## orthorhombic Cu₂ZnGeS₄
DFT (r2SCAN) results
bulk modulus: 82 GPa

## Sc₃OsC₄ (Immm, orthorhombic)
r²SCAN+rVV10 results
shear elastic modulus: 131 GPa
elastic modulus (E): 324 GPa

## SrCaPb (Pnma)
optB86b-vdW results
density ρ: 5.32 g/cm3
decomposition energy ΔEd (compound minus competing phases): -30 meV per atom

## Sr₂FeN₂(011) slab (P1̄, triclinic)
DFT (r2SCAN) results
remark: may be polar
γ_surf: 0.93 J/m2

## BiS₂ (C2/m, monoclinic)
G0W0 from r²SCAN results
calculated G₀W₀ quasiparticle band gap: 1.71 eV
expt.: band gap = 1.1 eV (monoclinic high-pressure phase, powder, UV-Vis-NIR spectroscopy)

## Mn6Fe2Co (P21/m)
DFT (r2SCAN) results
formation energy from the elements: 0.06 eV atom⁻¹

## Ca₃Cu₄Sn₄ (Immm, orthorhombic)
DFT (r2SCAN) results
density ρ: 5.99 g/cm3
decomposition energy ΔEd (compound minus competing phases): 39 meV per atom
cohesive energy (E_coh): 3.56 eV atom⁻¹
density of states at the Fermi level: 0.46 per eV per atom

## LaCuGa3 (I4mm)
DFT (r2SCAN) results
atomic volume: 19.1 A^3/atom
expt.: volume = 19.17 Å³/atom (293 K, diffraction)